{"compound": "BaZnAsF", "space_group": "P4/nmm", "method": "GGA-PBE", "ρ [g cm⁻³]": 5.621, "mean nearest-neighbour distance [angstrom]": 2.632, "unit-cell parameter a [angstrom]": 4.271, "c-axis lattice parameter [angstrom]": 9.606, "As-site bond length averaged over the 4 nearest neighbours [angstrom]": 2.614, "measured": "a = 4.238, c = 9.528 Å (tetragonal ZrCuSiAs-type, 300 K, powder XRD)"}
{"compound": "In2AlN3", "space_group": "P-3m1, trigonal", "method": "MACE-MPA-0 (machine-learned potential)", "atomic volume [Å³/atom]": 11}
{"compound": "potassium niobate", "space_group": "P4mm, tetragonal", "system": "under biaxial strain of +2.25% in the (001) plane", "method": "GW (G₀W₀@PBE)", "calculated Eg [eV]": 2.4}
{"compound": "In5Al2N7", "space_group": "C2, monoclinic", "system": "under biaxial strain of +0.8% in the (001) plane", "method": "rev-vdW-DF2", "calculated Eg [eV]": 0.5}
{"compound": "CuHP2O6", "space_group": "R32, rhombohedral", "method": "PBE+D3(BJ)", "remark": "doubtful: it includes the strain energy of another functional's geometry", "formation energy [eV atom⁻¹]": -0.9}
{"compound": "InGa2P3", "space_group": "Imm2, orthorhombic", "system": "under biaxial strain of -1% in the (001) plane", "method": "GFN1-xTB (tight binding)", "atomic volume [Å³/atom]": 23}
{"compound": "MnFePt3Ni3", "space_group": "P-4m2, tetragonal", "system": "under biaxial strain of -3% in the (001) plane", "method": "GGA-PBE", "electronic density of states near the Fermi level (within about 0.2 eV) [states/eV per atom]": 0.691, "degree of spin polarisation around EF [%]": -25.78, "highest spin moment of any atom [μ_B]": 3.569, "total energy per atom referenced to zero strain [meV per atom]": 22.54, "⟨σ∥⟩ (tension positive) [GPa]": -9.483}
{"compound": "LaLi2GaO4", "space_group": "C2/m, monoclinic", "system": "at p = 10 GPa", "method": "GGA-PBE", "calculated Eg [eV]": 2.6}
{"compound": "Fe2Cr3CoO8", "space_group": "Cm, monoclinic", "method": "PBE+U", "magnetic moment per atom [μ_B/atom]": 0.1}
{"compound": "Sr4Cr6SO16", "space_group": "C2, monoclinic", "method": "PBE+U", "calculated lowest unoccupied minus highest occupied band energy on the Brillouin-zone sampling grid (can exceed the band gap, 0 if smaller than 0.1 eV) [eV]": 1.27}
{"compound": "wurtzite aluminum phosphide", "system": "under biaxial strain of +2% in the (0001) plane", "method": "revPBE+D3(BJ)", "wavenumber of the lowest-lying optical phonon at the Brillouin zone centre (negative if imaginary) [1/cm]": 97.53, "ε∞ (isotropic average)": 8.071, "measured": "unstrained AlP (cubic, F-43m): electronic permittivity 7.4"}
{"compound": "Ge3Si5", "space_group": "Cm, monoclinic", "system": "at p = 4 GPa", "method": "r²SCAN", "atomic volume [Å³/atom]": 20}
{"compound": "CdZnS2", "space_group": "Ima2, orthorhombic", "method": "r²SCAN", "atomic volume [Å³/atom]": 22}
{"compound": "Cd3GaN", "space_group": "Pm-3m, cubic", "method": "PET-OMat-S (machine-learned potential)", "GH [GPa]": 9.48, "Hill-averaged Young's modulus [GPa]": 27.12, "C11 [GPa]": 76.24, "C12 [GPa]": 57.99, "C44 [GPa]": 9.73, "Poisson's ratio (Voigt–Reuss–Hill average)": 0.429}
{"compound": "CoAg2Al", "space_group": "P3m1, trigonal", "system": "at p = 10 GPa", "method": "RPBE", "magnetic moment per atom [μ_B/atom]": 0.2}
{"compound": "α-lead fluoride", "system": "under biaxial strain of +1% in the (010) plane", "method": "GGA-PBEsol", "static dielectric constant ε0": 37, "measured": "unstrained PbF2 (fluorite, Fm-3m): static permittivity 29 (single crystal, 298 K)"}
{"compound": "Hf2ZrNbO8", "space_group": "Pmm2, orthorhombic", "system": "+1.5% strain along [100], no Poisson relaxation", "method": "LDA", "remark": "doubtful", "electronic density of states near the Fermi level (within about 0.4 eV) [states/eV per atom]": 0.256}
{"compound": "GaNbC2", "space_group": "P63mc, hexagonal", "method": "RPBE", "CBM effective mass [m_0]": 0.34}
{"compound": "Hf2ZrNbSe8", "space_group": "P-3m1, trigonal", "system": "keeping the Hf2ZrNbS8 lattice", "method": "PBE+D3(BJ)", "calculated Eg [eV]": 0.0}
{"compound": "Zr2Pt3S2Se8", "space_group": "P-3m1, trigonal", "method": "optB88-vdW", "electronic density of states near the Fermi level (within about 0.4 eV) [states/eV per atom]": 0.186}
{"compound": "BiSb7Te12", "space_group": "R3m, rhombohedral", "method": "PBE+D3(BJ)", "unit-cell parameter a [angstrom]": 8.573, "c-axis lattice parameter [angstrom]": 29.86, "ρ [g cm⁻³]": 6.795, "mean nearest-neighbour distance [angstrom]": 3.031, "minimum distance from Bi to its nearest neighbors [angstrom]": 3.080, "maximum distance from Bi to its first-shell neighbors [angstrom]": 3.190}
{"compound": "MoCrSi2", "space_group": "P21", "system": "-2.4% biaxial strain in the (001) plane, other dimensions held", "method": "revPBE", "electronic density of states near the Fermi level (within about 0.2 eV) [states/eV per atom]": 0.847}
{"compound": "W2Te3S", "system": "nanosheet", "method": "GGA-PBEsol", "remark": "doubtful", "electron affinity [eV]": 3.4}
{"compound": "HfMoN2", "space_group": "P-3m1", "method": "r²SCAN", "average electron speed at the Fermi level [10⁵ m/s]": 3.732}